DFT results

Mo₄Se₅STe₂, two-dimensional (2D) nanosheet by PBEsol (remark: doubtful) => conduction band minimum below the vacuum level 3.68 eV
ilmenite-type lithium tantalate(0001) surface, 19.3-Å-thick slab by HSE06@PBE => conduction band minimum below the vacuum level 1.65 eV
wurtzite gallium nitride(101̄0) surface, 11.2-Å-thick slab by PBEsol => conduction band minimum below the vacuum level 4.25 eV; vs lab value: electron affinity 4.06 eV ((10-10) face, scanning tunnelling spectroscopy in vacuum)
rhombohedral GeSiCSn(112̄0) surface (space group R3m), 7.5-Å-thick slab by PBE => conduction band minimum below the vacuum level 4.34 eV
monoclinic SnZrS₄ (space group P2/m), two-dimensional (2D) nanosheet, 1-layer by LDA => conduction band minimum below the vacuum level 6.52 eV
monoclinic GaInS₃(001) surface (space group C2/m), 21.0-Å-thick slab by r2SCAN => conduction band minimum below the vacuum level 5.69 eV
alpha-germanium selenide, two-dimensional (2D) nanosheet, 1-layer by HSE06@PBE => conduction band minimum below the vacuum level 3.14 eV; vs lab value: GeSe (Pnma): electron affinity 4.27 eV (ionisation energy less the band gap)
trigonal Zn₃MgO₄(112̄0) surface (space group P3m1), 4.9-Å-thick slab by PBE => conduction band minimum below the vacuum level 3.93 eV
LiO4I (space group I41/a), sheet, 4 layers by PBE+D3(BJ) => conduction band minimum below the vacuum level 6.68 eV
tetragonal GeSi₅(100) surface (space group I4̄m2), 7.8 Å layer with hydrogen surface passivation by PBE => conduction band minimum below the vacuum level 3.50 eV
monoclinic AlGaS₃(100) surface (space group C2/m), 22.7-Å-thick slab by PBEsol => conduction band minimum below the vacuum level 5.36 eV
zincblende gallium phosphide(110) surface, 9.7-Å-thick slab by PBE => conduction band minimum below the vacuum level 4.28 eV; vs lab value: electron affinity 3.74 eV ((110) face, photoemission ionisation energy less the band gap)
orthorhombic AlGaAs₂(100) surface (space group Pmn2₁), 8.1-Å-thick slab by PBE => conduction band minimum below the vacuum level 4.05 eV
orthorhombic Al₂GaAs₃(100) surface (space group Imm2), 10.2-Å-thick slab by PBE => conduction band minimum below the vacuum level 4.36 eV
monoclinic BaAsBr(010) surface (space group Cc), 9.8-Å-thick slab by TPSS (remark: doubtful: the cells may differ in a second way, such as a distortion that only some of them made, so their differences needn't come from the stated change) => conduction band minimum below the vacuum level 3.15 eV
delta-gallium selenide, two-dimensional (2D) nanosheet, 2 ML by HSE06@PBE => conduction band minimum below the vacuum level 3.66 eV; vs lab value: GaSe (phase not stated): electron affinity 3.35 eV
rhombohedral antimony telluride (space group R3̄m), two-dimensional (2D) nanosheet, 2 ML by PBE+D3(BJ) => conduction band minimum below the vacuum level 4.25 eV
orthorhombic MnCdTe₂(100) surface (space group Pmn2₁), 9.2-Å-thick slab by PBE (remark: not the ground state) => conduction band minimum below the vacuum level 4.14 eV
hexagonal Ge₃Si(101̄0) surface (space group P6₃mc), 13.7 Å layer with hydrogen surface passivation by HSE06@PBE => conduction band minimum below the vacuum level 3.42 eV
orthorhombic In₄Se₃S (space group Pmn2₁), two-dimensional (2D) nanosheet, 1-layer by RPBE+D3 (remark: doubtful) => conduction band minimum below the vacuum level 4.09 eV
MgCaCl4 (space group P2/m), sheet, 2 layers by PBE+D3 => conduction band minimum below the vacuum level 2.93 eV
InGaSb2 (space group P3m1), (11-20) surface, 9.1 Å film by PBEsol => conduction band minimum below the vacuum level 3.90 eV
3R-molybdenum disulfide, two-dimensional (2D) nanosheet, 1-layer by r2SCAN => conduction band minimum below the vacuum level 4.20 eV; vs lab value: MoS2 (P63/mmc): electron affinity 4 eV
trigonal InScN₂(112̄0) surface (space group P3m1), 3.5-Å-thick slab by PBEsol => conduction band minimum below the vacuum level 2.97 eV
orthorhombic MoWSe₄ (space group Pmma), two-dimensional (2D) nanosheet, 1-layer by PBE+D3(BJ) => conduction band minimum below the vacuum level 3.66 eV
M'-YTaO4 (space group P2/c), (010) surface, 5.5 Å film by PBE => conduction band minimum below the vacuum level 2.90 eV
Ge2BiSbTe5 (space group Cm), (010) surface, 12.1 Å film by LAK => conduction band minimum below the vacuum level 3.94 eV
Li2AgCl3 (space group Immm), (010) surface, 5.2 Å film by PBEsol => conduction band minimum below the vacuum level 2.89 eV
cubic lithium fluoride(001) surface (space group Fm3̄m), 17.6-Å-thick slab by PBE+D3(BJ) => conduction band minimum below the vacuum level 0.60 eV; vs lab value: LiF (Fm-3m): electron affinity 1 eV (nanostructure, 15 nm nanocrystalline film on Si(001), not epitaxial, (e)
alpha-beryllium oxide(112̄0) surface, 10.8-Å-thick slab by SCAN => conduction band minimum below the vacuum level 0.92 eV; vs lab value: BeO (P63mc): electron affinity 1.5 eV
rhombohedral GaInSe₂ (space group R3m), two-dimensional (2D) nanosheet, 2 ML by PBE+D3(BJ) (remark: doubtful) => conduction band minimum below the vacuum level 4.67 eV
rhombohedral copper indium oxide(112̄0) surface (space group R3m), 5.2-Å-thick slab by PBE => conduction band minimum below the vacuum level 4.52 eV